MACE-MPA-0 (machine-learned potential) gives VMoPt4 in C2/m (remark: without LO-TO splitting) a highest zone-center phonon of 233 cm-1.
r2SCAN meta-GGA gives a Sc dopant on a Zr site in ZrNbC2 in R-3m (x_Sc = 25%) a density of states within about 0.4 eV of the Fermi level of 0.280 states/eV per atom.
DFT (PBEsol) gives Sc2MgZnAl2O8 in Imm2 (remark: doubtful) a hole mass (harmonic mean over directions) of 1.049 m_e.
DFT (PBE) predicts that In2GaAlO6 in R3 has a calculated widest gap near the Fermi level of 1.946 eV and a calculated gap between filled and empty levels of 1.946 eV.
HSE06 hybrid DFT predicts that a neutral Zn vacancy in ZnIn2Se4 in I-4 (under -1% of biaxial strain in the (001) plane, 35-atom cell) (remark: doubtful) has a net spin moment of the cell of 2 μB.
DFT (PBEsol) gives NiCu in P-6m2 a formation energy of 0.03 eV/atom.
PBE+D3(BJ) gives a free-standing 2D crystal of Pt2SSe3 in C2/m (1-layer slab) a formation energy of -0.30 eV/atom.
r2SCAN+D4 predicts that N substituting for O (site 3 of 3) in SiO2 in Ima2 (12.5% N) has a net spin moment of the cell of 1 μB and a largest spin moment on one atom of 0.575 μB.
DFT (PBEsol) gives Co substituting for Cu in Cu3VSe4 in P-43m (1 in 12) a substitution energy of 0.46 eV.
DFT (PBE) predicts that the (001) surface of RhGe in Pnma (6.5 Å film) has a work function of 4.56 eV.
Measurements on GaSe (P63/mmc) find an optical gap of 3.3 eV (nanostructure, 1 layer, cathodoluminescence). HSE06@PBE gives a free-standing 2D crystal of beta-gallium selenide in P63/mmc (number of layers: 3) a calculated band gap of 2.15 eV.
DFT (PBEsol) predicts that an In dopant on an Al site in GaAlP2 in R3m (site fraction 1/7) has a lattice constant a of 3.857 Å, a lattice constant c of 19.42 Å, a mean distance from the doped site to its 4 nearest neighbours of 2.544 Å and a change in volume per atom of 1.430 %.
DFT (PBEsol) gives the Co2HfSi2 (1 0 0) surface in I4/mmm (3.7 Å thick film) a density of states within about 0.2 eV of the Fermi level of 0.836 states/eV per atom.
Experimentally, TiSi2 (Fddd) has a volume of 14.14 Å³/atom (diffraction). DFT (PBE) predicts that C49 titanium disilicide in Cmcm has a volume of 14.4 Å³/atom.
rev-vdW-DF2 gives the Ti2GeSi3 (0 0 1) surface in P2/c (8.6 Å thick film) (remark: doubtful: it includes the strain energy of another functional's geometry) a surface energy of 1.98 J/m2.
r2SCAN meta-GGA predicts that a C dopant on a Ge site (site 1 of 6) in SnSi5Ge6 in Pm (site fraction 1/12) has a lattice constant a of 6.807 Å, a lattice constant b of 3.904 Å, a lattice constant c of 9.601 Å, a mean distance from the doped site to its 4 nearest neighbours of 2.063 Å and a change in volume per atom of -5.121 %.